Computed values

r²SCAN run on NaBiSe2 (P41212), (001) surface finished: γ_surf = 0.27 J m⁻²
r²SCAN+rVV10 run on NaAgF4 (Cmc21) finished: mean atomic volume = 13.3 Å³ per atom [experimental value: NaAgF4 (I4/mcm): volume = 13.50 Å³/atom (diffraction)]
optB86b-vdW run on Sr3In8SiI32 (C2/m, #12) finished: density = 4.56 g/cm³, energy above the lowest-energy combination of other phases = 48 meV atom⁻¹
r²SCAN run on Zr4Au2C3 (R-3m, #166) finished: magnetic moment = 0.00 μB/atom
r²SCAN run on Be2Si2C3 (P42/nmc, #137) finished: shear modulus = 201 GPa, Young's modulus of elasticity = 457 GPa
r²SCAN run on Sr10La2Cu3O6N6 (Immm, #71) finished: E_form = -1.77 eV per atom
r²SCAN run on FeNi6Al (P4/mmm) finished: magnetic moment = 0.79 μB/atom
r²SCAN run on SnSi2O6 (C2/c, #15) finished: density = 4.12 g/cm³, energy above the lowest-energy combination of other phases = 51 meV atom⁻¹, crystal binding energy relative to isolated atoms = 5.85 eV per atom
r²SCAN run on MnCoNi3Pt4 (Cm), (13-1) surface finished: γ_surf = 1.67 J m⁻²
r²SCAN run on TaPt4 (I4/m) finished: shear modulus = 95 GPa, Young's modulus of elasticity = 255 GPa
r²SCAN run on HgIn2SnS6 (I41/amd), (001) surface finished: γ_surf = 0.27 J m⁻²
r²SCAN run on PbCe8Cu2O20 (I41/a) finished: mean atomic volume = 13.1 Å³ per atom
r²SCAN run on Ti4Ru2RhBi2 (I4/mmm, #139) finished: E_form = -0.53 eV per atom
r²SCAN run on Nb16Al7C8P (P-6m2, #187) finished: density = 6.49 g/cm³, energy above the lowest-energy combination of other phases = 53 meV atom⁻¹, crystal binding energy relative to isolated atoms = 6.60 eV per atom, density of states at the Fermi level = 0.39 per eV per atom
r²SCAN run on KTaSiO5 (P-1, #2), no spin finished: density = 5.43 g/cm³, crystal binding energy relative to isolated atoms = 6.40 eV per atom
r²SCAN+rVV10 run on (211) CsSn2Br5 surface (I4/mcm, #140) finished: γ_surf = 0.24 J m⁻²
r²SCAN run on RuIr2O6 (P42/mnm, #136) finished: density = 10.16 g/cm³, energy above the lowest-energy combination of other phases = -2 meV atom⁻¹, crystal binding energy relative to isolated atoms = 5.22 eV per atom, density of states at the Fermi level = 0.36 per eV per atom
r²SCAN run on Cu4S3 (P-3m1, #164) finished: density = 5.13 g/cm³, energy above the lowest-energy combination of other phases = 11 meV atom⁻¹, crystal binding energy relative to isolated atoms = 3.76 eV per atom, density of states at the Fermi level = 0.69 per eV per atom
r²SCAN run on Cu7RuV8O32 (C2/m, #12) finished: E_form = -1.68 eV per atom
PBEsol against the same mixture relaxed again run on Os3Ir2ZnSi4 (R-3m, #166), compare: mixture finished: formation energy with respect to competing phases (PBEsol) = 55 meV atom⁻¹
the study of a defect (r²SCAN+rVV10, against HSE06's band edges) run on Cu2SiSe3 (P21/c, #14), hydrogen interstitial (H_i) finished: H⁺ interstitial formation energy at the valence band edge = 0.93 eV, mid-gap defect formation energy in the most favourable chemical-potential limit = 1.34 eV
r²SCAN run on (100) Ga4RhN5 surface (P-4m2, #115) finished: γ_surf = 1.75 J m⁻²
r²SCAN+D4 run on HfTe6 (Cmcm) finished: magnetic moment = 0.00 μB/atom
r²SCAN+rVV10 run on GaAlIr2Te8 (P2/m) finished: mean atomic volume = 25.4 Å³ per atom